{"formula": "Pb2ZnO2Br2", "sg": "C2/m", "xc": "DFT-LDA", "hole mass (harmonic mean over directions) [m_e]": 0.774}
{"formula": "LuSc3S4F4", "sg": "I4mm", "case": "under biaxial strain of +2.25% in the (110) plane, other dimensions fixed", "xc": "HSE06 hybrid DFT", "theoretical band gap [eV]": 1.75}
{"formula": "Rb2Sb2STe3", "sg": "P1", "xc": "HSE06 hybrid DFT", "theoretical band gap [eV]": 1.81}
{"formula": "Ga2Al2As3Sb", "sg": "Cmm2", "case": "+3% [010] uniaxial strain, lateral dimensions fixed", "xc": "r2SCAN meta-GGA", "energy relative to the unstrained cell [meV/atom]": 8.412, "uniaxial stress, positive in tension [GPa]": 3.587}
{"formula": "MgTa2O6", "sg": "C2/m", "experiment": "MgTa2O6 (P42/mnm): volume 11.38 Å³/atom (diffraction)", "xc": "HSE06 hybrid DFT", "volume [Å³ per atom]": 12.4}
{"formula": "EuLaZnIn", "sg": "Imm2", "xc": "HSE12s", "volume [Å³ per atom]": 30.5}
{"formula": "Cu2InAlSe4", "sg": "I-4", "xc": "HSE06 hybrid DFT", "lowest optical phonon at the zone centre (negative if imaginary) [cm⁻¹]": 59.70}
{"formula": "MgZn3S4", "sg": "C2/m", "case": "at the lattice parameters of MgCd3S4", "xc": "HSE06 hybrid DFT", "lowest optical phonon at the zone centre (negative if imaginary) [cm⁻¹]": -99.93}
{"formula": "chalcopyrite ZnSnP2", "sg": "I-42d", "case": "1 GPa", "xc": "r2SCAN meta-GGA", "volume [Å³ per atom]": 22.3}
{"formula": "PdNiSn4", "sg": "R-3m", "xc": "r²SCAN+rVV10", "volume [Å³ per atom]": 21.1}
{"formula": "ScSeCl", "sg": "F-43m", "xc": "r2SCAN meta-GGA", "volume [Å³ per atom]": 22.7}
{"formula": "AgAl3As2Te2", "sg": "P-4m2", "xc": "r2SCAN meta-GGA", "mean electron effective mass [electron masses]": 0.39}